The (100) surface of SrCu2O3 in Cmmm (6.0 Å film) was studied in DFT (PBE), where its density of states within about 0.2 eV of the Fermi energy equals 0.661 states/eV per atom.
The (110) facet of cubic scandium(III) nitride (9.6 Å film) was studied in RPBE, where its EA equals 2.72 eV.
Within DFT (PBE), the (001) facet of cubic MoSi in P2$_{1}$3, #198 (7.3 Å film) is found to have a mean nearest-neighbour distance of 2.512 Å, a slab thickness between the outermost nuclei of 5.667 Å and a minimum interatomic distance of 2.473 Å.
PbTiO3 in R3m was studied in DFT (PBE) (remark: doubtful), where its unit-cell edge length c equals 7.042 Å.
Within r2SCAN meta-GGA, tetragonal ScSi$_{2}$TaO$_{8}$ in I-4m2, #119 is found to have a lattice parameter along the a axis of 6.493 Å and a unit-cell edge length c of 5.920 Å.
The (10-10) facet of trigonal CrPtTe$_{2}$ in P-3m1, #164 (10.9 Å film) was studied in DFT (PBE), where its work function equals 4.61 eV.
The (100) surface of PtNiSi2 in Pmn21 (3.5 Å film) was studied in PET-OMat-S (machine-learned potential), where its γ$_{surf}$ equals 1.44 J/m2.
Within WC, rhombohedral aluminum trihydride in R-3c, #167 (under -1.6% of biaxial strain in the (0001) plane) is found to have a theoretical max. energy gap near E$_{F}$ of 2.208 eV and a theoretical electronic gap between occupied and empty levels of 2.208 eV. In experiments on unstrained AlH3 (R-3c), the optical gap is 3.72 eV (powder, UV-vis diffuse reflectance absorption edge).
A neutral Cd antisite on the Se site (CdSe) in sphalerite-type cadmium(II) selenide (32-atom cell, Cd-rich) was studied in DFT (PBEsol), where its defect formation enthalpy ΔH$_{f}$ equals 2.54 eV.
Within vdW-DF-C09, MoWS4 in C2/m (remark: doubtful: it includes the strain energy of another functional's geometry) is found to have a ΔE$_{f}$ of -1.14 eV per atom.
Within PET-OMat-S+D3(BJ) (machine-learned potential), trigonal MgZnTe$_{2}$ in P3m1, #156 is found to have a cell volume per atom of 30.6 Å3/atom.
CuAu-ordered InGaP2 in P-4m2 was studied in DFT (PBE), where its cell volume per atom equals 23.6 Å3/atom.
Within DFT (PBEsol), orthorhombic InGaS$_{2}$ in Pmn2$_{1}$, #31 is found to have a lattice parameter along the a axis of 3.797 Å, a b lattice parameter of 10.20 Å, a unit-cell edge length c of 4.358 Å, a crystal density of 4.891 g/cm3, a mean nearest-neighbour distance of 2.432 Å and a minimum interatomic distance of 2.338 Å.
Within DFT-LDA, rhombohedral MgZnO$_{2}$ in R-3m, #166 is found to have a lattice parameter along the a axis of 2.973 Å and a unit-cell edge length c of 14.44 Å.
A freestanding sheet of gallium mononitride was studied in DFT (PBE), where its ionization potential (IP) equals 5.29 eV.
The (10-10) facet of rhombohedral Zr$_{2}$BC in R-3m, #166 (4.8 Å film) was studied in AM05, where its density of states within about 0.2 eV of the Fermi energy equals 0.636 states/eV per atom.